First-principles data

Q: What does rSCAN give for MnGa₄ (#229) (+3% uniaxial strain along [111])?
A: The computed electronic band gap is 0.00 eV.
In experiments on unstrained MnGa4 (Im-3m), the band gap is 0 eV (a metal, no gap).

Task: estimate the GGA-PBE result for wurtzite CdSe (P63mc) (-1% uniaxial strain along [0001]).
Answer: computed electronic band gap 0.55 eV
As measured, unstrained CdSe (P63mc) has a band gap of 1.73 eV (bulk).

Q: What does GGA-PBE give for ZnS (#156) (-2.4% uniaxial strain along [0001])?
A: The computed electronic band gap is 2.18 eV.
Measurements on unstrained ZnS (phase not stated) find a band gap of 3.54 eV (300 K, direct).

Q: What does GGA-PBEsol give for SrSc₂HfO₆ (#44) (+0.75% biaxial strain in the (001) plane)?
A: The computed electronic band gap is 3.85 eV.

Task: estimate the r²SCAN result for a sheet of ZrI₂.
Answer: computed electronic band gap 0.52 eV

Q: What does HSE give for epsilon-FeSi (#198) (remark: doubtful: the step to a band edge, which was taken from another method's bands, may not hold here)?
A: The computed electronic band gap is 1.45 eV.
As measured, it has a band gap of 0.05 eV (B20, at low temperature, approximate).

Task: estimate the B3LYP result for AlTlS₂ (#194).
Answer: computed electronic band gap 1.03 eV

Q: What does r²SCAN+D3(BJ) give for AlB₇N₈ (#42)?
A: The computed electronic band gap is 4.29 eV.

Q: What does r²SCAN+D3(BJ) give for SnCdO₂ (#99) (on the lattice of SnZnO2)?
A: The computed electronic band gap is 0.69 eV.

Q: What does GGA-PBE give for ScInYN₃ (#164) (+1.5% biaxial strain in the (0001) plane)?
A: The computed electronic band gap is 0.63 eV.

Task: estimate the RPBE+D3(BJ) result for K₆ZnSe₄ (#186).
Answer: computed electronic band gap 1.89 eV

Task: estimate the PBE0@PBE result for Bi₂TeSe (#156) (remark: doubtful: the step to a band edge, which was taken from another method's bands, may not hold here).
Answer: computed electronic band gap 0.86 eV

Task: estimate the HSE result for half-Heusler LuNiBi (#216) (-1.5% biaxial strain in the (001) plane, other dimensions held).
Answer: computed electronic band gap 0.20 eV

Task: estimate the GGA-PBEsol result for Li₂CSe₃ (#193).
Answer: computed electronic band gap 0.00 eV

Task: estimate the HSE06@PBE result for GeSiO₄ (#46) (on the lattice of SnSiO4).
Answer: computed electronic band gap 4.43 eV

Q: What does vdW-DF-cx give for SrPbTi2O6 (P4/mmm)?
A: The computed electronic band gap is 1.88 eV.
When Pb0.5Sr0.5TiO3 (alloy) is measured, the optical gap is 3.55 eV (film).

Q: What does GW (G₀W₀@PBE) give for zinc-blende CdTe (F-43m)?
A: The computed electronic band gap is 1.32 eV.
Measurements on it find a band gap of 1.5 eV (bulk).

Task: estimate the GGA-PBE result for Ni2AgCuSn4 (P2/m).
Answer: computed electronic band gap 0.00 eV

Q: What does HSE06@PBE give for rock-salt CdS (Fm-3m) (started as rocksalt)?
A: The computed electronic band gap is 1.13 eV.
Measurements on CdS (phase not stated) find a band gap of 2.4 eV (direct, bulk).

Task: estimate the SCAN result for LaCuOSe (#129) (+2% biaxial strain in the (110) plane).
Answer: computed electronic band gap 1.81 eV
Experimentally, unstrained LaCuOSe (ZrCuSiAs type, P4/nmm) has a band gap of 2.8 eV.

Q: What does r²SCANh give for BaTiSi₃O₉ (#188) (+0.5% biaxial strain in the (10-10) plane)?
A: The computed electronic band gap is 4.64 eV.

Q: What does GGA-PBEsol give for W2MoO9 (P4/mmm) (at 2 GPa)?
A: The computed electronic band gap is 0.00 eV.

Task: estimate the GGA-PBE result for FeZn₃C₄ (#71).
Answer: computed electronic band gap 0.00 eV

Q: What does PBE0@PBE give for BaH₂ (#62)?
A: The computed electronic band gap is 4.41 eV.

Task: estimate the HSE06@PBE result for MgZnO₂ (#6) (+1.5% shear strain between [001] and [010]).
Answer: computed electronic band gap 3.44 eV
In experiments on Mg0.5Zn0.5O (alloy), the band gap is 4.5 eV (film).

Q: What does GGA-PBE give for InGa₅N₆ (#8) (on the lattice of InAl5N6)?
A: The computed electronic band gap is 1.55 eV.

Q: What does HSE06@PBE give for Mo₂SSe₃ (#156)?
A: The computed electronic band gap is 1.25 eV.

Q: What does GGA-PBE give for SrIBr (#129) (at 1.5 GPa)?
A: The computed electronic band gap is 3.13 eV.
In the lab, SrIBr (Pnma) at ambient pressure shows an optical gap of 5.7 eV (78 K).

Task: estimate the PW91 result for Sr2ZrHfO6 (P4/mcc).
Answer: computed electronic band gap 3.94 eV

Task: estimate the WC result for Sr₂TiNbO₆ (#123) (+2.4% biaxial strain in the (110) plane, other dimensions held).
Answer: computed electronic band gap 0.00 eV

Q: What does HSE06@PBE give for RbAu (#221)?
A: The computed electronic band gap is 0.48 eV.

Task: estimate the GLLB-SC result for InAl2N3 (P3m1) (-1.5% biaxial strain in the (0001) plane).
Answer: computed electronic band gap 2.24 eV